Computed values

We ran r2SCAN, intrinsic part, bands filled at 300 K on FeB-type HfSi and found that its collinear spin Hall conductivity from r2SCAN with spins parallel to the spin current is 162 ħ/e S/cm and its spin Hall conductivity σ_SH from the r2SCAN meta-GGA is -1003 ħ/e S/cm.
When a RbN3(110) slab (space group P4/mmm, No. 123) is calculated with DFT-r2SCAN, the VBM depth below vacuum is 4.66 eV.
When Hf(CN2)2 (space group Pbcn) is calculated with DD-RSH-CAM with spin-orbit coupling, the theoretical DD-RSH-CAM minimum direct gap minus fundamental gap is 0.00 eV.
We ran r2SCAN+rVV10 on Na2PtO6H6 (space group P-3, No. 147) and found that its shear modulus G is 23 GPa and its Young's modulus of elasticity is 58 GPa.
We ran DFT-r2SCAN on the (021) surface of BiCu3O6 (space group Cmmm) and found that its surface formation energy is 0.42 J m⁻².
When the (10-1) surface of Gd2B4O9 (space group P-1) is calculated with DFT-r2SCAN, the surface formation energy is 0.82 J m⁻².
When Sc5TeS5 (space group C2/m) is calculated with derived from the Boltzmann equation for a metal (on r2SCAN's electron-phonon coupling, with PBEsol's spin-orbit correction), the ρ_ph(300 K) × density is 195.2 μΩ cm g/cm³.
When TiScN2 (space group C2/m, No. 12) (spin-orbit: if heavy) is calculated with isotropic Eliashberg theory in r2SCAN, the superconducting critical temperature T_c from the isotropic Eliashberg equations is 1.3 K.
When CoMoB2 (space group Pnma, No. 62) is calculated with DFT-r2SCAN, the density is 8.11 g/cm^3, the energy above the convex hull of competing phases is 52 meV per atom, the E_coh per atom is 6.04 eV atom⁻¹ and the density of states at the Fermi energy is 0.47 per eV per atom.
We ran DFT-r2SCAN on ZrCu2SeS2 (space group C2/m, No. 12) and found that its shear modulus G is 22 GPa and its Young's modulus of elasticity is 58 GPa.
When Ca3B2O6 (space group R-3c, No. 167) (temperature: 60) is calculated with Boltzmann equation in r2SCAN, the orientation-averaged phonon thermal conductivity at 60 K from r²SCAN Boltzmann transport calculations is 7.56 W/mK, the lowest directional κ_L at 60 K (r2SCAN, phonon BTE) is 7.15 W/mK, the κ_L,max/κ_L,min at 60 K (r2SCAN, BTE) is 1.17, the mean relative spectral width of the phonon modes at 60 K from Boltzmann transport theory at the r²SCAN level is 0.75 % and the off-diagonal fraction κ_OD/κ_L at 60 K (BTE, r2SCAN) is 1.98 %.
We ran r2SCAN+rVV10 on Sb2TeSe2 (space group R-3m, No. 166) and found that its density is 6.07 g/cm^3, its energy above the convex hull of competing phases is 47 meV per atom and its E_coh per atom is 2.89 eV atom⁻¹.
We ran DFT-r2SCAN on defect chalcopyrite CdGa2S4 (space group I-4) and found that its density is 3.95 g/cm^3, its energy above the convex hull of competing phases is -30 meV per atom and its E_coh per atom is 3.50 eV atom⁻¹. Experiment gives it a density of 4.03 g/cm³ (defect chalcopyrite).
We ran r2SCAN+rVV10 on Cd2Sn2SbP3 (space group C2) and found that its shear modulus G is 27 GPa and its Young's modulus of elasticity is 72 GPa.
When AlCuSeS (space group I212121, No. 24) (bands: hse06, direction: fastest, kelvin: 300, field: 100, length: 50, height: 0.93) is calculated with ensemble Monte Carlo (on r2SCAN's valleys corrected by HSE06, with an input set by hand) (remark: with an input chosen by hand), the electron v_avg from x = 0 to 50 nm under an applied field of 100 kV/cm is 2.06 10⁷ cm/s and the longitudinal electron mobility (∥ E, Monte Carlo) is 740 cm² V⁻¹ s⁻¹.
When PNF2 (space group Cmc21, No. 36) is calculated with DFT-HSE06, the theoretical direct gap E_g^dir is 7.48 eV.
When Ga2InNi3 (space group P6/mmm, No. 191) is calculated with r2SCAN, from the Fermi surface, the ⟨ħω_p⟩ is 5.43 eV.
We ran DFT-r2SCAN on a NbTiBiO6(210) slab (space group Pna21, No. 33) and found that its surface formation energy is 0.75 J m⁻².
We ran DFT-HSE06 on KNaLaNbO5 (space group P4/nmm) and found that its theoretical direct gap E_g^dir is 5.15 eV, its theoretical energy gap including spin-orbit interaction is 5.08 eV, its density is 4.46 g/cm^3 and its energy above the convex hull of competing phases is -26 meV per atom.
We ran DD-r2SCANH with spin-orbit coupling on CsTe4 (space group P21/c, No. 14) and found that its offset of the lowest direct gap above the band gap computed with DD-r²SCANH is 0.00 eV.
We ran DFT-r2SCAN on the (010) surface of ScHf2Sb (space group Cmcm) and found that its vacuum work function is 2.79 eV.
When Rb2GeTeO6 (space group R3, No. 146) is calculated with full matrix elements in PBEsol, on HSE06's bands, the μ_p (full-matrix-element calculation) is 0.6 cm² V⁻¹ s⁻¹.
We ran DFT-r2SCAN on Ni2CaSi2 (space group I4/mmm, No. 139) and found that its phonon-limited resistivity at 300 K along the most conductive direction (r2SCAN, with any spin-orbit correction) is 12.32 uOhm cm.
When fcc La (space group Fm-3m) is calculated with DFT-r2SCAN, the volume per atom is 36.9 Å³ per atom. In experiments on it, the volume is 37.13 Å³/atom (diffraction).